DFT results

ordered In0.4Al0.6P0.4As0.6 (R3m, #160), under an applied pressure of 2 GPa by DFT-PBEsol -> hole effective mass (harmonic mean over directions) 0.229 mₑ
chalcopyrite CuGaTe2 (I-42d), -0.8% biaxial strain in the (001) plane by PW91 -> strain energy 0.768 meV/atom, average in-plane normal stress (+ tensile, − compressive) -0.530 GPa
TiNbBa2O6 (P4/mmm, #123) by DFT-PBE -> theoretical density 6.280 g/cm^3, mean distance to the closest neighbouring atom 2.192 angstrom, cell parameter a 4.075 angstrom, lattice constant c 8.143 angstrom, Nb-site bond length averaged over the 6 nearest neighbours 2.035 angstrom
WS2 (P63/mmc, #194), +3% biaxial (0001) strain at constant perpendicular cell length by HSE06@PBE -> calculated E_gap 1.2 eV; vs measured: unstrained WS2 (P63/mmc): band gap = 1.35 eV (indirect, bulk)
MoTiHfN3 (P3m1, #156) by DFT-PBEsol -> near-Fermi-level density of states (DOS, window half-width ≈ 0.2 eV) 0.479 states/eV per atom
HgO (P63mc) by DFT-PBEsol -> cell volume per atom 18 Å³ per atom; vs measured: HgO (Imm2): volume = 16.13 Å³/atom (diffraction)
NbRh (P4/mmm) by AM05 -> product of resistivity and electron mean free path in the ab plane 5.685 10⁻¹⁶ Ω m², product of resistivity and electron mean free path along the c direction 5.506 10⁻¹⁶ Ω m²
VTiHf2N4 (Cmmm, #65), -1% (001) biaxial strain by SCAN (remark: doubtful) -> near-Fermi-level density of states (DOS, window half-width ≈ 0.2 eV) 0.248 states/eV per atom, spin polarization around the Fermi energy -57.76 %, largest atomic spin magnetic moment 2.070 Bohr magnetons, strain energy 4.027 meV/atom, average in-plane normal stress (+ tensile, − compressive) -5.974 GPa
TaYO4 (C2/m, #12), -3% strain along [100], no Poisson relaxation by DFT-PBE -> calculated E_gap 3.7 eV; vs measured: unstrained TaYO4 (phase not stated): optical gap = 5.2 eV (luminescence excitation spectrum)
NiCuAl2 (P4/mmm), -1% biaxial strain in the (001) plane by DFT-PBE -> calculated E_gap 0.0 eV
FeMn2O3 (P2/m, #10), -0.75% (001) biaxial strain by DFT-PBE -> cell parameter a 5.333 angstrom, b-axis lattice constant 3.082 angstrom, lattice constant c 7.638 angstrom, theoretical density 5.654 g/cm^3, mean distance to the closest neighbouring atom 2.171 angstrom, minimum first-shell distance around Mn 2.150 angstrom
Sc5AlN6 (C2/m) by SevenNet-0+D3(BJ) (machine-learned potential) -> Voigt–Reuss–Hill shear modulus 116.5 GPa, VRH-averaged elastic modulus E 297.3 GPa
B4N3P (Cm, #8), +1.5% (001) biaxial strain by DFT-PBEsol -> cell volume per atom 7 Å³ per atom
AgNb2LiO6 (R32, #155), +2% strain applied along the [0001] axis by DFT-PBE -> strain energy 2.489 meV/atom, tension-positive uniaxial stress 3.397 GPa
CdAgN (P63/mmc, #194) by DFT-PBEsol (remark: without LO-TO splitting) -> highest optical phonon frequency at Γ 328 1/cm
ordered Ge0.1Si0.9 (I-4m2, #119), +1.6% strain applied along the [100] axis by GFN1-xTB (tight binding) -> hole effective mass (harmonic mean over directions) 0.296 mₑ, strain energy 2.068 meV/atom, tension-positive uniaxial stress 1.845 GPa